| formula | symmetry | system | theory | mean atomic volume [Å³ per atom] | lab value |
|---|---|---|---|---|---|
| VTi2ZrN4 (vanadium titanium zirconium nitride) | P2/m | (010) plane strained biaxially by +2% | PBEsol | 10 | - |
| Cd2Zn2S3Se | P3m1 | +1.5% uniaxial strain along [0001] | MACE-MPA-0 (machine-learned potential) | 24 | - |
| GeC3 | P-6m2 | - | PBE+D3(BJ)+SOC | 13 | - |
| Pt-Ag compound Pt3Ag5 | Pm | - | EAM (force field) | 16 | - |
| NbWCN | Pmn21 | - | LDA | 10 | - |
| wurtzite cadmium telluride | P63mc | - | Stillinger-Weber (force field) | 34 | CdTe (F-43m): volume 34.01 Å³/atom (diffraction) |
| ordered Cd0.5Zn0.5S | P-4m2 | -1% uniaxial strain parallel to [110] | LDA | 21 | - |
| lead selenide | F-43m | - | PBE+U | 41 | PbSe (Fm-3m): volume 28.45 Å³/atom (120 K, diffraction) |